Task: estimate the r2SCAN+SOC result for tetragonal LuTe (#129).
Answer: volume 27 Å³/atom
As measured, LuTe (Fm-3m) has a volume of 26.48 Å³/atom (diffraction).

Q: What does DFT (PBEsol) give for rhombohedral RhAl3S6 (#148) (+1.6% uniaxial strain along [0001])?
A: The volume is 17 Å³/atom.

Q: What does r2SCAN+rVV10 give for monoclinic AgInZrSe3 (#11)?
A: The volume is 25 Å³/atom.

Task: estimate the DFT (LDA) result for orthorhombic TaMoRhPt (#47).
Answer: volume 15 Å³/atom

Task: estimate the DFT (LDA) result for orthorhombic V5Ge (#65).
Answer: volume 13 Å³/atom

Task: estimate the DFT (r2SCAN) result for triclinic ordered LiIn0.5Al0.5Se0.5S1.5 (#1) (+1.6% biaxial strain in the (001) plane).
Answer: volume 22 Å³/atom

Task: estimate the SCAN+rVV10 result for monoclinic BiSbTe3 (#10).
Answer: volume 33 Å³/atom

Q: What does MACE-MPA-0 (machine-learned potential) give for AuPt (Pmmn)?
A: The volume is 17 Å³/atom.

Task: estimate the PBEsol+D3 result for rhombohedral ordered InP0.5As0.5 (#160) (+2% biaxial strain in the (0001) plane).
Answer: volume 28 Å³/atom

Task: estimate the BEEF-vdW result for orthorhombic ZrMoN (#31).
Answer: volume 14 Å³/atom

Q: What does r2SCAN+D3(BJ) give for InBiS3 (Cmc21)?
A: The volume is 25 Å³/atom.

Q: What does DFT (PBEsol) give for In3Al2N2As3 (R3m)?
A: The volume is 20 Å³/atom.

Task: estimate the PET-MAD-S 1.6 (machine-learned potential) result for RuPSe (P21/c).
Answer: volume 16 Å³/atom

Task: estimate the DFT (PBEsol) result for orthorhombic MgCd2Ti3Ru3Ir3 (#44).
Answer: volume 15 Å³/atom

Task: estimate the PET-OMAD-S (machine-learned potential) result for tetragonal ordered In0.8Al0.2P0.8As0.2 (#119) (at 1 GPa).
Answer: volume 24 Å³/atom

Task: estimate the hybrid DFT (HSE06) result for TiIrAl5 (P4/mmm).
Answer: volume 16 Å³/atom